Calculated properties

r2SCAN+rVV10 predicts that BiSrCs (P63/mmc, #194) has a bulk modulus B_0 of 24 GPa. PBE predicts that K4Li2Y3H10 (I4/mmm) has a formation energy per atom of -0.42 eV atom⁻¹. r2SCAN gives ScIrAl (P-62m) a calculated E_gap of 0.00 eV. r2SCAN predicts that HfRbTe3 (P63/mmc, #194) has a formation energy per atom of -0.97 eV atom⁻¹. r2SCAN+U+rVV10 gives Al2VO6H3 (P212121, #19) (remark: the magnetic order is undecided) a largest site-resolved magnetic moment of 1.53 Bohr magnetons, a volume magnetization μ_0M of 0.00 T and a min(E_non-FM) − E_FM of -1 meV per magnetic atom. r2SCAN+rVV10 gives MnCa2PCl3 (P3m1, #156) a total magnetic moment per atom of 0.00 Bohr magnetons per atom. HSE06 gives BaCuO2 (barium cuprate) (Cmcm, #63) a largest site-resolved magnetic moment of 0.64 Bohr magnetons, a volume magnetization μ_0M of 0.00 T and a min(E_non-FM) − E_FM of -2 meV per magnetic atom. r2SCAN predicts that Al3YLa2 (P63/mmc, #194) has a total magnetic moment per atom of 0.00 Bohr magnetons per atom. PBE gives TlSbTe2 (thallium antimony telluride) (R-3m, #166) a density of 6.93 g/cm3, a formation energy with respect to competing phases of -35 meV/atom and an energy of cohesion of 2.61 eV atom⁻¹. Experiment gives it a density of 7.34 g/cm³ (X-ray density). r2SCAN+rVV10 gives OsNa2SbO6 (R32, #155) a total magnetic moment per atom of 0.00 Bohr magnetons per atom. r2SCAN predicts that KClO4·H2O (P1) has an ε_∞ (r2SCAN) of 2.21. r2SCAN with spin-orbit coupling predicts that CsPbBr3 (cesium lead tribromide) (Pmmn, #59) has a spin splitting at the top of the valence band with the r2SCAN meta-GGA of 0.000 meV, an α_R (VBM, r2SCAN) of 0.00 eV Å, a r²SCAN spin-splitting energy ΔE at the CBM of 0.000 meV, an α_R (CBM, r2SCAN) of 0.00 eV Å and a valence-band-edge valley splitting calculated with r²SCAN of 0.000 meV. r2SCAN+rVV10 predicts that AuLu2KO4 (P-3m1, #164) has a thermal pressure coefficient at room temperature (r2SCAN) of 2.63 MPa/K. LDA predicts that IrTeBr (P63mc, #186) (compare: mixture) has a DFT-LDA atomic volume of 24.04 A^3/atom and an E_form calculated within the LDA of -0.201 eV atom⁻¹. r2SCAN+U gives MoKF4 (Cmcm, #63) a formation energy per atom of -2.92 eV atom⁻¹. r2SCAN predicts that OsNiMo2P2 (P-62m, #189) has a formation energy per atom of -0.46 eV atom⁻¹. r2SCAN+rVV10 predicts that KCaAs (F-43m) has a calculated E_gap of 1.73 eV. r2SCAN+rVV10 predicts that Bi3O2Cl2F3 (P-1) has a total magnetic moment per atom of 0.00 Bohr magnetons per atom. r2SCAN predicts that BiThO2F3 (P21/m) has a formation energy per atom of -3.27 eV atom⁻¹. r2SCAN+rVV10 gives β-chromium(III) phosphate (Cmcm, #63) a total magnetic moment per atom of 0.00 Bohr magnetons per atom. r2SCAN predicts that CrTlO3 (R3c, #161) has a density of 9.05 g/cm3, a formation energy with respect to competing phases of 151 meV/atom and an energy of cohesion of 4.40 eV atom⁻¹. r2SCAN gives Pd5Li4O12 (C2/c, #15) a total magnetic moment per atom of 0.00 Bohr magnetons per atom. r2SCAN gives B2 HgLu a bulk modulus B_0 of 82 GPa. r2SCAN+rVV10 predicts that CuSe2O5 (C2/c) has a volume of 13.5 A^3/atom. In the lab, it shows a volume of 13.97 Å³/atom (292 K, diffraction). r2SCAN predicts that Cr3K4O6Cl7 (C2/m, #12) has a largest site-resolved magnetic moment of 2.35 Bohr magnetons, a volume magnetization μ_0M of 0.07 T and a min(E_non-FM) − E_FM of 0.0 meV per magnetic atom. r2SCAN+rVV10 gives ordered TlBr0.5Cl0.5 (Pmn21, #31) a density of 6.99 g/cm3, a formation energy with respect to competing phases of 17 meV/atom and an energy of cohesion of 2.94 eV atom⁻¹. r2SCAN predicts that In2Pt3Pd3Ge (P-62m, #189) has a bulk modulus B_0 of 156 GPa. r2SCAN predicts that CoMoGe (F-43m, #216) has a volume of 14.6 A^3/atom. PBE predicts that Mg2RbIO6 (P-31m, #162) has a calculated E_gap of 2.75 eV. HSE06 gives AgFeF5 (P-1) a calculated smallest direct gap of 2.37 eV. r2SCAN+U gives NaGe2VO6 (C2/c) a total magnetic moment per atom of 0.00 Bohr magnetons per atom. PBE gives Dy2SF4 (Immm, #71) (remark: 4f moments left out) a total magnetic moment per atom of 0.00 Bohr magnetons per atom.